First-principles data

Calculations on antifluorite sodium selenide ((110) plane strained biaxially by -2%) with DFT-PBEsol yield a longitudinal sound velocity v_l (polycrystalline) of 4.228 km/s, a transverse wave speed c_T in a polycrystalline solid of 2.388 km/s and an elastic Debye temperature θ_D of 269.4 K.
Calculations on As₄BGa₃ in P-43m, cubic with PET-OMAD-S (machine-learned potential) yield a longitudinal sound velocity v_l (polycrystalline) of 4.948 km/s, a transverse wave speed c_T in a polycrystalline solid of 2.811 km/s and an elastic Debye temperature θ_D of 342.0 K.
With PET-OMAD-S (machine-learned potential), we obtain for In4Sb3As in P-43m a longitudinal sound velocity v_l (polycrystalline) of 3.536 km/s, a transverse wave speed c_T in a polycrystalline solid of 1.909 km/s and an elastic Debye temperature θ_D of 198.0 K.
With PET-OMAD-S (machine-learned potential), we obtain for NaCl-type hafnium monocarbide a longitudinal sound velocity v_l (polycrystalline) of 5.841 km/s, a transverse wave speed c_T in a polycrystalline solid of 3.520 km/s and an elastic Debye temperature θ_D of 502.8 K. In experiments on HfC (Fm-3m), the Debye temperature is 549 K (NaCl type, calorimetric).
Calculations on Heusler ScPd2Al in Fm-3m with PET-OMAD-S (machine-learned potential) yield a longitudinal sound velocity v_l (polycrystalline) of 4.873 km/s, a transverse wave speed c_T in a polycrystalline solid of 2.146 km/s and an elastic Debye temperature θ_D of 288.2 K.
Calculations on C₃Ge₅ in P-43m, cubic with PET-OMAD-S (machine-learned potential) yield a longitudinal sound velocity v_l (polycrystalline) of 6.560 km/s, a transverse wave speed c_T in a polycrystalline solid of 3.893 km/s and an elastic Debye temperature θ_D of 528.5 K.
Calculations on K₂Te (potassium telluride) in Fm-3m, cubic ((001) plane strained biaxially by +1%) with DFT-PBEsol yield a longitudinal sound velocity v_l (polycrystalline) of 2.993 km/s, a transverse wave speed c_T in a polycrystalline solid of 1.647 km/s and an elastic Debye temperature θ_D of 154.2 K.
Calculations on CoGe in Pm-3m with MACE-MPA-0 (machine-learned potential) yield a longitudinal sound velocity v_l (polycrystalline) of 4.946 km/s, a transverse wave speed c_T in a polycrystalline solid of 1.834 km/s and an elastic Debye temperature θ_D of 271.2 K. When CoGe (P213) is measured, the Debye temperature is 403 K (calorimetric, T^3 term of the low-temperature heat capacity).
Calculations on GaB2N2P in I-4m2 (+1.2% biaxial strain in the (001) plane) with DFT-PBEsol yield a longitudinal sound velocity v_l (polycrystalline) of 9.807 km/s, a transverse wave speed c_T in a polycrystalline solid of 6.084 km/s and an elastic Debye temperature θ_D of 936.4 K.
Calculations on NiW₃ in Pm-3m, cubic with PET-OMat-S (machine-learned potential) yield a longitudinal sound velocity v_l (polycrystalline) of 4.638 km/s, a transverse wave speed c_T in a polycrystalline solid of 1.923 km/s and an elastic Debye temperature θ_D of 263.4 K.
Calculations on AlB2P3 in Imm2 with PET-OMAD-S (machine-learned potential) yield a longitudinal sound velocity v_l (polycrystalline) of 9.318 km/s, a transverse wave speed c_T in a polycrystalline solid of 5.543 km/s and an elastic Debye temperature θ_D of 756.6 K.
Calculations on La₂PSe in P4/mmm, tetragonal with DFT-PBEsol yield a longitudinal sound velocity v_l (polycrystalline) of 4.817 km/s, a transverse wave speed c_T in a polycrystalline solid of 2.723 km/s and an elastic Debye temperature θ_D of 300.9 K.
With DFT-PBEsol, we obtain for BrCl₃Cu₄ in P-43m, cubic a longitudinal sound velocity v_l (polycrystalline) of 3.986 km/s, a transverse wave speed c_T in a polycrystalline solid of 1.536 km/s and an elastic Debye temperature θ_D of 193.2 K.
With PET-OMAD-S (machine-learned potential), we obtain for zinc-blende AlAs in F-43m a longitudinal sound velocity v_l (polycrystalline) of 5.608 km/s, a transverse wave speed c_T in a polycrystalline solid of 3.146 km/s and an elastic Debye temperature θ_D of 367.0 K. Measurements on it find a longitudinal speed of sound of 5.7 km/s (approximate, derived from GaAs/AlAs superlattice line frequencies with elastic model, along growth axis, Raman folded acoustic phonons) and a Debye temperature of 417 K (sphalerite).
Calculations on Ag3Sn in Pm-3m with PET-OMAD-S (machine-learned potential) yield a longitudinal sound velocity v_l (polycrystalline) of 3.720 km/s, a transverse wave speed c_T in a polycrystalline solid of 1.508 km/s and an elastic Debye temperature θ_D of 193.4 K.
With DFT-PBEsol, we obtain for C₂SiTi in P-4m2, tetragonal ((110) plane strained biaxially by -0.8%) a longitudinal sound velocity v_l (polycrystalline) of 8.686 km/s, a transverse wave speed c_T in a polycrystalline solid of 4.011 km/s and an elastic Debye temperature θ_D of 594.8 K.
Calculations on Nb₃W in Fm-3m, cubic with DFT-PBE yield a longitudinal sound velocity v_l (polycrystalline) of 4.904 km/s, a transverse wave speed c_T in a polycrystalline solid of 2.098 km/s and an elastic Debye temperature θ_D of 272.2 K.
Calculations on zinc-blende GeSn with DFT-PBEsol yield a longitudinal sound velocity v_l (polycrystalline) of 4.108 km/s, a transverse wave speed c_T in a polycrystalline solid of 2.359 km/s and an elastic Debye temperature θ_D of 255.2 K.
With PET-OMAD-S (machine-learned potential), we obtain for gamma-CuBr in F-43m a longitudinal sound velocity v_l (polycrystalline) of 3.525 km/s, a transverse wave speed c_T in a polycrystalline solid of 1.365 km/s and an elastic Debye temperature θ_D of 164.9 K. Experimentally, CuBr (F-43m) has a longitudinal speed of sound of 3.33 km/s (single crystal, low temperature, resonant Brillouin scattering) and a Debye temperature of 161 K (single crystal, calorimetric, adiabatic calorimetry from 5 K).
With PET-OMAD-S (machine-learned potential), we obtain for Al4P3N in P-43m a longitudinal sound velocity v_l (polycrystalline) of 8.163 km/s, a transverse wave speed c_T in a polycrystalline solid of 4.506 km/s and an elastic Debye temperature θ_D of 577.0 K.
Calculations on half-Heusler LuNiSb in F-43m, cubic with PET-OMAD-S (machine-learned potential) yield a longitudinal sound velocity v_l (polycrystalline) of 4.259 km/s, a transverse wave speed c_T in a polycrystalline solid of 2.341 km/s and an elastic Debye temperature θ_D of 286.8 K. In experiments on it, the longitudinal speed of sound is 4.5 km/s (polycrystal, 295 K, ultrasonic pulse measurement) and the transverse speed of sound is 2.585 km/s (polycrystal, 295 K, ultrasonic pulse measurement).
With DFT-PBEsol, we obtain for MgGeN₂ (magnesium germanium nitride) in R-3m, rhombohedral ((0001) plane strained biaxially by +3%) a longitudinal sound velocity v_l (polycrystalline) of 7.800 km/s, a transverse wave speed c_T in a polycrystalline solid of 4.819 km/s and an elastic Debye temperature θ_D of 735.2 K.
With DFT-PBEsol, we obtain for AlBP₂ in P-4m2, tetragonal (-2% strain applied along the [100] axis) a longitudinal sound velocity v_l (polycrystalline) of 9.097 km/s, a transverse wave speed c_T in a polycrystalline solid of 5.298 km/s and an elastic Debye temperature θ_D of 702.3 K.
With PET-OMAD-S (machine-learned potential), we obtain for RuSe₂ (ruthenium diselenide) in Pa-3, cubic a longitudinal sound velocity v_l (polycrystalline) of 5.787 km/s, a transverse wave speed c_T in a polycrystalline solid of 3.482 km/s and an elastic Debye temperature θ_D of 443.9 K.
With DFT-PBEsol, we obtain for CuAu-ordered InGaP2 in P-4m2 a longitudinal sound velocity v_l (polycrystalline) of 5.334 km/s, a transverse wave speed c_T in a polycrystalline solid of 2.992 km/s and an elastic Debye temperature θ_D of 350.5 K.
With PET-OMAD-S (machine-learned potential), we obtain for antiperovskite InLa₃N a longitudinal sound velocity v_l (polycrystalline) of 3.966 km/s, a transverse wave speed c_T in a polycrystalline solid of 2.128 km/s and an elastic Debye temperature θ_D of 237.4 K.
Calculations on Al₂OsRu in P4/mmm, tetragonal with DFT-PBEsol yield a longitudinal sound velocity v_l (polycrystalline) of 6.090 km/s, a transverse wave speed c_T in a polycrystalline solid of 3.352 km/s and an elastic Debye temperature θ_D of 469.2 K.
Calculations on FeSi-type RuSi in P213 with PET-OMAD-S (machine-learned potential) yield a longitudinal sound velocity v_l (polycrystalline) of 6.242 km/s, a transverse wave speed c_T in a polycrystalline solid of 3.301 km/s and an elastic Debye temperature θ_D of 468.7 K.
With DFT-PBEsol, we obtain for AsGa₄N₃ in P-43m, cubic a longitudinal sound velocity v_l (polycrystalline) of 6.260 km/s, a transverse wave speed c_T in a polycrystalline solid of 3.493 km/s and an elastic Debye temperature θ_D of 482.5 K.
With DFT-PBEsol, we obtain for InAl2BN4 in P-42m (-2% uniaxial strain along [001]) a longitudinal sound velocity v_l (polycrystalline) of 8.785 km/s, a transverse wave speed c_T in a polycrystalline solid of 4.942 km/s and an elastic Debye temperature θ_D of 756.4 K.
Calculations on ZnSiN₂ (zinc silicon nitride) in R3m, rhombohedral ((11-20) plane strained biaxially by +4.5%) with DFT-PBEsol yield a longitudinal sound velocity v_l (polycrystalline) of 7.095 km/s, a transverse wave speed c_T in a polycrystalline solid of 4.316 km/s and an elastic Debye temperature θ_D of 635.8 K.
With PET-OMAD-S (machine-learned potential), we obtain for zinc-blende cadmium sulphide in F-43m, cubic (pressurized to 2 GPa) a longitudinal sound velocity v_l (polycrystalline) of 4.219 km/s, a transverse wave speed c_T in a polycrystalline solid of 1.734 km/s and an elastic Debye temperature θ_D of 202.6 K. When CdS (P63mc) at ambient pressure is measured, the longitudinal speed of sound is 4.5 km/s (300 K). When CdS (hexagonal, P63mc) at ambient pressure is measured, the Debye temperature is 215 K. When CdS (wurtzite, P63mc) at ambient pressure is measured, the transverse speed of sound is 1.84 km/s.